{"compound": "ferric oxide", "space_group": "No. 36", "expt.": "Fe2O3 (R-3c): volume = 10.04 Å³/atom (diffraction)", "method": "r2SCAN+U", "atomic volume [Å³ per atom]": 15.9}
{"compound": "Mg2BN2Cl", "space_group": "No. 187", "method": "HSE06 hybrid DFT", "calculated bandgap energy [eV]": 4.35}
{"compound": "Te8S", "space_group": "No. 5", "method": "HSE06 hybrid DFT", "calculated bandgap energy [eV]": 0.76}
{"compound": "MgGa2SnAs4", "space_group": "I-42m", "method": "r2SCAN+rVV10", "modulus of rigidity (G) [GPa]": 33, "elastic modulus [GPa]": 84}
{"compound": "MgCd3Si4P8", "space_group": "No. 1", "method": "HSEsol", "calculated minimum direct energy gap [eV]": 2.38, "calculated Eg^SOC [eV]": 2.28, "calculated density [g/cc]": 3.61, "formation energy with respect to competing phases [meV atom⁻¹]": 2}
{"compound": "half-Heusler TaIrSn", "system": "temperature: 300", "method": "r2SCAN+rVV10", "lattice thermal conductivity along the c axis at 300 K (BTE, r2SCAN) [W/(m K)]": 22.89}
{"compound": "potassium magnesium phosphate", "space_group": "No. 33", "method": "r2SCAN meta-GGA", "ε∞": 2.27, "lowest optical phonon frequency at Γ [cm^-1]": -44, "highest Γ-point phonon frequency including LO–TO splitting [cm^-1]": 1182}
{"compound": "Na3In2Hf4N8F", "space_group": "No. 156", "method": "HSE06 hybrid DFT", "formation energy from the elements [eV per atom]": -1.25}
{"compound": "Sc6Os6Ge3SiB2(11-22) slab", "space_group": "No. 174", "method": "r2SCAN meta-GGA", "surface energy [J m-2]": 2.16}
{"compound": "Li3Ho4F15", "space_group": "Pmma", "method": "r2SCAN meta-GGA", "formation energy from the elements [eV per atom]": -4.11}
{"compound": "KCuAl2Te4", "space_group": "No. 142", "method": "r2SCAN meta-GGA", "calculated density [g/cc]": 4.16, "formation energy with respect to competing phases [meV atom⁻¹]": 111, "atomisation energy per atom [eV per atom]": 3.21}
{"compound": "Bi3Cu9Cd3SnS13", "space_group": "No. 146", "system": "temperature: 300, mass of: Bi, mass: 121.8", "method": "Boltzmann equation in r2SCAN, with Bi's mass set to 121.8", "relative coherence contribution to the lattice thermal conductivity at 300 K (BTE, r2SCAN, one element's mass changed) [%]": 27.17, "four-phonon contribution to the total scattering rate of heat-carrying phonons at 300 K with one element's mass modified (BTE, r2SCAN) [%]": 13.9, "phonon MFP at 50% κL accumulation at 300 K from the r2SCAN BTE with the atomic mass of one element modified [nm]": 32.6, "κL along a at 300 K (BTE, r2SCAN, one element's mass modified) [W/(m K)]": 0.84, "phonon thermal conductivity along the b axis at T = 300 K from r²SCAN Boltzmann transport calculations with the mass of one atomic species modified [W/(m K)]": 0.84, "κph ∥ c (300 K, phonon BTE, DFT-r2SCAN, modified mass for one element) [W/(m K)]": 0.85}
{"compound": "ScZr3Ru4", "space_group": "No. 229", "method": "r2SCAN meta-GGA", "formation energy from the elements [eV per atom]": -0.75}
{"compound": "CaGaC3", "space_group": "No. 166", "system": "spin-orbit: if heavy", "method": "phonons alone in r2SCAN, at 300 K", "ρph(300 K) [μΩ cm]": 11.72, "electron mean free path λ at 300 K (r2SCAN, with any SOC correction) [nm]": 20.9}
{"compound": "Mg5SiAs2", "space_group": "R-3m", "system": "wavelength: 850, thickness: 600, diameter: 5, bias: 1.2, gap: HSE06, bands: hse06", "method": "a photodiode's simulation (drift-diffusion, with HSE06's gap and carriers and r2SCAN's spectrum)", "photodiode 3 dB bandwidth [GHz]": 8.37, "quantum efficiency at a wavelength of 850 nm [%]": 8, "bandwidth-efficiency product [GHz]": 0.68, "photocurrent density at saturation [A/cm²]": 4163.9}
{"compound": "Be2PdSe3", "space_group": "No. 131", "method": "HSE06 hybrid DFT", "calculated minimum direct energy gap [eV]": 2.29, "calculated Eg^SOC [eV]": 1.70}
{"compound": "Ba2ZrNbO6", "space_group": "Fm-3m", "system": "bands: r2scan", "method": "r2SCAN meta-GGA", "frontier d-band width W [eV]": 1.92, "t_max (frontier d bands) [eV]": 0.235, "on-site energy spread within the frontier d manifold [eV]": 0.00}
{"compound": "HgBS", "space_group": "No. 164", "system": "start: r²SCAN", "method": "G₀W₀@r2SCAN", "hot-electron lifetime at 2 eV (G0W0) [fs]": 29.0, "G0W0 electron inelastic scattering length at 2 eV [nm]": 21.2, "quasihole lifetime at 2 eV from one-shot GW [fs]": 11.2, "G0W0 hole inelastic mean free path at 2 eV [nm]": 10.8, "G0W0 electron inelastic scattering length at 5 eV [nm]": 4.5}
{"compound": "CuHgZnAlTe4", "space_group": "No. 82", "system": "bands: hse06, direction: fastest, kelvin: 300, field: 100, length: 50, height: 0.6", "method": "ensemble Monte Carlo (on r2SCAN's valleys corrected by HSE06, with an input set by hand)", "remark": "with an input chosen by hand", "maximum electron drift velocity [10⁷ cm/s]": 1.42, "applied field needed to bring electrons to 90% of their highest drift velocity [kV/cm]": 8.1, "threshold field Eth for peak electron velocity [kV/cm]": 11, "electron velocity roll-off from the peak field Ep to 2E_p [%]": 33, "v_drift (electrons, F = 100 kV/cm) [10⁷ cm/s]": 0.52, "electron ⟨E⟩ at 100 kV/cm [eV]": 0.731}
{"compound": "NaSb3Te2", "space_group": "P-3m1", "method": "r2SCAN meta-GGA", "magnetic moment [μ_B/atom]": 0.00}
{"compound": "HfP2O7", "space_group": "P21/c", "method": "r2SCAN meta-GGA", "formation energy with respect to competing phases [meV atom⁻¹]": 19}
{"compound": "AlS", "space_group": "R-3m", "method": "optB86b-vdW", "atomic volume [Å³ per atom]": 21.9}
{"compound": "rutile-type cobalt dioxide(110) slab", "method": "r2SCAN meta-GGA", "work function φ [eV]": 7.18}
{"compound": "AlSi8As", "space_group": "No. 160", "method": "Boltzmann equation in r2SCAN+rVV10", "Wigner coherence term as a fraction of the total lattice thermal conductivity at 300 K (r2SCAN, Boltzmann transport) [%]": 0.98, "κL,max/κL,min at 300 K (r2SCAN, BTE)": 2.45, "lowest directional κL at 300 K (r2SCAN, phonon BTE) [W/(m K)]": 28.94, "mean ratio of phonon line width to phonon frequency at 300 K (DFT-BTE, r2SCAN) [%]": 0.32, "isotropic average of the lattice thermal conductivity tensor at 300 K (Boltzmann transport, r2SCAN meta-GGA) [W/(m K)]": 56.88, "average lattice thermal conductivity at 300 K for a grain size of 20 nm (r2SCAN+rVV10) [W/(m K)]": 9.34}